Simulation summary

We ran DFT (PBE) on a (0001)-oriented surface of intermetallic WSn2 (P6222, no. 180) (10.0 Å thick film) and found that its electron work function is 4.2 eV.
When a sheet of ordered W0.5Mo0.5Se2 (C2/m, no. 12) (number of layers: 1) is calculated with PBE+D3(BJ), the IP is 5.2 eV.
When a (001)-oriented surface of ReSTe (F-43m, no. 216) (5.1 Å thick film) is calculated with SCAN, the electron work function is 4.9 eV.
We ran TPSS on a neutral N self-interstitial in ScInGaN3 (scandium indium gallium nitride) (Imm2, no. 44) (biaxial ε_∥ = -2.4% on (001) ≡ {001}_tet, 30 atoms/cell) (remark: doubtful) and found that its computed largest spacing between adjacent energy levels near the Fermi level is 0.493 eV.
We ran DFT (PBE) on a Te dopant on an I site in Ba2OI2 (Ibam, no. 72) (12.5% Te doping) and found that its computed largest spacing between adjacent energy levels near the Fermi level is 2.193 eV and its computed occupied-unoccupied gap is 0.443 eV.
We ran r²SCAN+D3(BJ) on the (100) surface of NaZnSb (P4/nmm) (11.0 Å film) and found that its computed band gap is 0.2 eV.
When HfSnGeSiO8 (P-1, no. 2) is calculated with DFT (PBE), the computed band gap is 2.5 eV.
When a neutral Ge vacancy (next to 1 S and 2 Se) in Ge4S2TeSe (Pm) (32-atom cell, from the pure elements) is calculated with rVV10, the energy of formation is 1.5 eV.
When MnCoSi (manganese cobalt silicide) (Pnma, no. 62) is calculated with DFT-LDA, the D(E) averaged from about 0.4 eV below to about 0.4 eV above E_F is 0.920 states/eV per atom, the spin polarisation near the Fermi level is -5.60 % and the largest single-site spin moment (m_max) is 2.410 Bohr magnetons. Measurements on it find an ordered moment of 3 μB (TiNiSi type, for Mn, approximate).
We ran HSE06@PBE on a sheet of orthorhombic GeS (Pnma, no. 62) (2 layers thick) and found that its computed band gap is 2.1 eV. As measured, GeS (Pnma) has a band gap of 1.6 eV (nanostructure, 60 layers, absorption edge).
When a (010)-oriented surface of Zr3CN2 (Immm, no. 71) (9.2 Å thick film) is calculated with DFT-LDA, the electron work function is 2.7 eV.
We ran DFT-LDA on an In dopant on a Sn site in tetragonal SnO (1 out of 16) (remark: doubtful: it includes the strain energy of another functional's geometry) and found that its energy of substitution is 0.1 eV.
When a neutral missing Ti atom (next to 6 S) in TiSSe (P-3m1, no. 164) (24-atom supercell) is calculated with PBE+D3(BJ), the average outward movement of the atoms coordinating the defect site is 0.011 Å and the maximum host-atom displacement is 0.065 Å.
We ran DFT-LDA on a (11-20)-oriented surface of Sn2Si3C4Ge (P3m1, no. 156) (3.4 Å thick film) and found that its electron affinity χ is 4.0 eV.
We ran DFT (PBE) on a (11-20)-oriented surface of Nb2SC MAX phase (8.2 Å thick film) (remark: doubtful: it includes the strain energy of another functional's geometry) and found that its E_surf is 1.9 J m-2.
We ran DFT (PBEsol) on a neutral missing O atom (site 2 of 2) in Sc2GaAlO6 (scandium gallium aluminum oxide) (R3, no. 146) (40-atom supercell) and found that its computed largest spacing between adjacent energy levels near the Fermi level is 2.696 eV and its computed occupied-unoccupied gap is 2.696 eV.
When a neutral missing As atom (next to 4 Al) in GaAl2As3 (gallium aluminum arsenide) (P3m1, no. 156) (24-atom supercell) is calculated with r2SCAN meta-GGA, the average outward movement of the atoms coordinating the defect site is -0.183 Å and the maximum host-atom displacement is 0.418 Å.
We ran r2SCAN meta-GGA on a (10-10)-oriented surface of 6H-ZnS (4.4 Å thick film) and found that its computed band gap is 1.1 eV. Experimentally, bulk ZnS (6H, P63mc) has a band gap of 3.84 eV.
We ran PW91 on Se substituting for I (2-fold site) in TlAg2I3 (Cmcm) (1 in 12) and found that its total spin moment per cell is 1 Bohr magnetons and its largest single-site spin moment (m_max) is 0.399 Bohr magnetons.
When TiO2 (titanium oxide) (P3121, no. 152) is calculated with DFT (PBE), the unit cell dimension a is 5.756 Å, the c lattice constant is 6.327 Å, the crystal density is 2.192 g/cm³, the mean nearest-neighbour distance is 1.822 Å and the shortest interatomic distance is 1.822 Å. In the lab, TiO2 (tetragonal 4/mmm) shows a density of 4250 kg/m³ (single crystal).
When a sheet of BiSbSeTe2 (R3m, no. 160) (number of layers: 1) is calculated with PBEsol+D3(BJ), the IP is 5.1 eV.
When CoAl2 (P2/m) is calculated with MACE-MPA-0 (machine-learned potential), the G_VRH is 55.00 GPa and the E_VRH is 146.0 GPa.
We ran DFT (PBE) on the (11-20) surface of Ga3B2As4Sb (R3m) (3.9 Å film) and found that its E_surf is 0.2 J m-2.
When a sheet of 2H ε-GaSe (3 layers thick) is calculated with PBE+D3(BJ), the computed E_g^dir is 1.267 eV. In the lab, bulk GaSe (2H epsilon layered hexagonal, P-6m2) shows a smallest direct gap of 2.02 eV (300 K, optical absorption).
When neutral Cu in an interstitial position in fergusonite LaNbO4 (C2/c, no. 15) (24-atom supercell) is calculated with DFT (PBEsol), the computed largest spacing between adjacent energy levels near the Fermi level is 2.252 eV and the computed occupied-unoccupied gap is 0.000 eV. As measured, LaNbO4 (C2/c) has an optical gap of 4.35 eV (from a fit that allows for excitons, at an unstated temperature, by diffuse reflectance, on a powder).
We ran DFT-LDA on a (11-20)-oriented surface of high-pressure rhombohedral KO3Cl (17.1 Å thick film) and found that its electron affinity χ is 1.3 eV.
We ran rigid-ion Morse (force field) on SiGeO4 (I-4m2) and found that its enthalpy of mixing ΔH_mix from the Fd-3m end members SiO2 and GeO2 is 6.341 meV/atom.
We ran DFT (PBEsol) on a (11-20)-oriented surface of TiWC (titanium tungsten carbide) (P3m1, no. 156) (7.5 Å thick film) and found that its electron work function is 3.7 eV.
We ran DFT (PBEsol) on a Nb dopant on a Mo site in MoN (molybdenum nitride) (Amm2, no. 38) (-3% (10-10) epitaxial strain, dopant fraction 1/16) and found that its energy of substitution is -1.6 eV.
We ran DFT (PBEsol) on a neutral missing Te atom in a sheet of HfSTe (biaxial strain ε_∥ = +2.4%, cell size 36 atoms) and found that its height difference Δz between the highest and lowest atoms is 3.322 Å, its average outward movement of the atoms coordinating the defect site is 0.343 Å and its maximum host-atom displacement is 0.356 Å.
When the (100) surface of Tl2AlInSe4 (I-42m) (4.0 Å film) is calculated with PET-OMat-S (machine-learned potential), the E_surf is 0.1 J m-2.
We ran DFT (PBEsol) on the (100) surface of In3NAs2 (Imm2) (6.0 Å film) and found that its electron affinity χ is 4.4 eV.